First-principles data

Crystal; Symmetry; Case; Functional; Atomic volume [Å³ per atom]; experiment
Zn2ScAl3O8; R-3m; biaxially strained by -0.8% in the (0001) plane; WC; 10.0; -
TiTaO4; P-4m2; under 12 GPa; GGA-PBEsol; 9.5; -
LiAg2Ga; Fm-3m; -; PET-MAD-S 1.6 (machine-learned potential); 15.7; -
Ag2V3BiO8; P2/c; -; PBE+U; 13.1; -
BaAg2Se2; P-3m1; -; GGA-PBE; 27.3; -
In3AlP2As2; Pmm2; biaxially strained by +3% in the (001) plane; GGA-PBE; 27.1; -
Sn2SiGeO8; P1; biaxially strained by -0.8% in the (010) plane; PET-MAD-S 1.6 (machine-learned potential); 17.8; -
Cu; Im-3m; -; GGA-PBEsol; 11.4; Cu (Fm-3m): volume 11.81 Å³/atom (diffraction)